1. cyclododecasulfur (sulfur): DFT-r2SCAN theoretical min. direct gap 2.516 eV
2. hexagonal xenon (P63/mmc, #194): HSE06+D3 theoretical min. direct gap 7.382 eV, hole effective mass mh* harmonically averaged over directions 2.216 m_0; vs experiment: Xe (solid, Fm-3m): band gap = 9.3 eV (55 K)
3. rhombohedral Hf3SnO8 (hafnium tin oxide) (R-3m, #166): DFT-HSE06 theoretical min. direct gap 4.747 eV
4. tetragonal ZrSnSi2O8 (I-4, #82), (001) biaxial strain, ε = -1.5%: DFT-HSE06 theoretical min. direct gap 4.991 eV, median optical transition energy E_med 11.90 eV
5. trigonal Zr3S2Se2Te2 (P-3m1, #164), +2% (0001) biaxial strain, out-of-plane dimension fixed: BEEF-vdW (remark: doubtful: the gap is so narrow that the bands may be crossed or inverted) theoretical min. direct gap 0.419 eV
6. triclinic Sb4Ta2O11 (P-1, #2), (001) biaxial strain, ε = +3%: DFT-HSE06 theoretical min. direct gap 3.877 eV
7. tetragonal CuCdHgGaSe4 (I-4, #82): B1WC theoretical min. direct gap 0.741 eV
8. MgZnBiSbN4 (Pc), +2% biaxial strain in the (001) plane, other dimensions held: DFT (LDA) theoretical min. direct gap 1.513 eV
9. orthorhombic KIn3I4 (potassium indium iodide) (Cmmm, #65): CAM-B3LYP theoretical min. direct gap 4.335 eV
10. monoclinic Sn3Pb3S2Te4 (Pm, #6), under uniaxial strain of +1% in the [100] direction: DFT-r2SCAN theoretical min. direct gap 0.261 eV
11. BiO2 (C2/c): DFT-HSE06 theoretical min. direct gap 2.245 eV; vs experiment: optical gap = 2.0 eV (at an unstated temperature)
12. orthorhombic In4PAsSb2 (Aem2, #39), P = 1.5 GPa: r2SCANh theoretical min. direct gap 0.644 eV
13. rhombohedral Zn2Hg2SSe3 (R3m, #160), fixed Cd2Hg2SSe3 cell: DFT-HSE06 theoretical min. direct gap 0.376 eV
14. monoclinic Ac4SiGeI4 (P2/m, #10), (001) biaxial strain, ε = +1.2%: B1WC theoretical min. direct gap 1.049 eV
15. hexagonal molybdenum trioxide (P63, #173): PBE0 theoretical min. direct gap 4.575 eV; vs experiment: MoO3 (orthorhombic alpha-MoO3, Pnma): smallest direct gap = 3.2 eV (nanostructure, diffuse reflectance spectroscopy)
16. triclinic Zn2Sn2BiAsSb2 (P1, #1): DFT-r2SCAN (remark: doubtful: the gap is so narrow that the bands may be crossed or inverted) theoretical min. direct gap 0.083 eV